* TaVSiC3 in P3m1, uniaxially strained by +1% along [1-100]: CHGNet 0.3.0 (machine-learned potential) cell volume per atom 12.0 Å³/atom
* C27H20OS2 in P-1: rVV10 enthalpy of formation -0.09 eV per atom
* Al7Mo6 in R-3m, uniaxially strained by +1% along [0001]: DFT (r2SCAN) cell volume per atom 14.9 Å³/atom
* GeBiSbTe4, free-standing 2D crystal: DFT-PBEsol (remark: doubtful) mh* (harmonic average over directions) 0.431 m_0
* KInC2O6 in R-3: hybrid DFT (HSE06) calculated smallest valence-to-conduction band gap at the same k-point 6.043 eV, median of the optical transition energies 13.59 eV
* Fe2MnGe3 in Cmmm: DFT (r2SCAN) near-Fermi-level density of states (DOS, window half-width ≈ 0.2 eV) 0.512 states/eV per atom, spin polarisation in the vicinity of the Fermi level 29.78 %, Hill shear modulus 72.05 GPa, Young's modulus E in the Hill approximation 178.9 GPa, maximum atom-resolved spin moment 2.730 μ_B, Poisson's ratio (Hill) 0.241
* RuAgKCl6 in P312: DFT-PBEsol maximum atom-resolved spin moment 1.191 μ_B
* Y2SrBaO5 in P-1, biaxially strained by -0.75% in the (001) plane: DFT-PBEsol cell volume per atom 16.2 Å³/atom
* Pd12Cr in Im-3: hybrid DFT (HSE06) (remark: not the ground state) near-Fermi-level density of states (DOS, window half-width ≈ 0.4 eV) 0.780 states/eV per atom, spin polarisation in the vicinity of the Fermi level 57.03 %, maximum atom-resolved spin moment 3.260 μ_B
* TlPd2Pt in P4/mmm, biaxially strained by -0.8% in the (001) plane: PET-OMAD-S (machine-learned potential) cell volume per atom 16.1 Å³/atom
* SbCuTe2 in P21/m: PET-OMat-S (machine-learned potential) (remark: without LO-TO splitting) top zone-centre optical mode 168 cm-1
* C14H8N2 in P21: r2SCAN+D3(BJ) (remark: doubtful: this method may have relaxed the cell to another structure than the given one) cell parameter along the c axis 11.49 Å, mass per unit volume 1.397 g/cm3 [experiment: a = 3.78, b = 11.368, c = 12.089 Å (single crystal, 173 K, single-crystal diffraction, on the paper's own axes)]
* SnGeS3 in P-31m: rev-vdW-DF2 calculated electronic band gap 0.00 eV [experiment: SnGeS3 (P21/c): band gap 2.23 eV]
* Ba2Ca2AsBiS in I4mm, at the lattice parameters of Ba2Ca2SbBiS: vdW-DF calculated smallest valence-to-conduction band gap at the same k-point 0.977 eV
* Zr3HfP4 in P-3m1: MS0 (remark: doubtful: it includes the strain energy of another functional's geometry) enthalpy of formation -1.40 eV per atom
* InPdF6 in P-1: AM05 (remark: doubtful: it includes the strain energy of another functional's geometry) enthalpy of formation -1.78 eV per atom